First-principles data

When silver mercury phosphide (Ag4HgP12) [P2_1/c] (temperature: 300) is calculated with Boltzmann equation in the hybrid HSE06, the directionally averaged HSE06 κ_L at 300 K is 0.88 W/m·K, the smallest principal value of the HSE06 BTE lattice thermal conductivity tensor at 300 K is 0.82 W/m·K, the HSE06 Boltzmann-transport lattice thermal conductivity anisotropy (highest/lowest direction) at 300 K is 1.17, the mean frequency-normalised phonon linewidth at 300 K from HSE06 Boltzmann transport is 3.10 % and the coherence (tunnelling) conductivity normalised to total κ_L at 300 K (HSE06 + BTE) is 20.00 %.

We ran DFT (r2SCAN) on intermetallic WRu2 [Pnma] and found that its mean atomic volume is 14.3 Å3/atom.

We ran isotropic Eliashberg theory in r2SCAN on intermetallic Zn3GaAl5 [P3m1] and found that its superconducting transition temperature from isotropic Eliashberg theory is 0.9 K.

When fergusonite NbNdO4 is calculated with r2SCAN, at 300 K with vibrations, the V(300 K) from r2SCAN with phonon contributions is 13.64 Å3/atom. In the lab, it shows a volume of 13.14 Å³/atom (diffraction).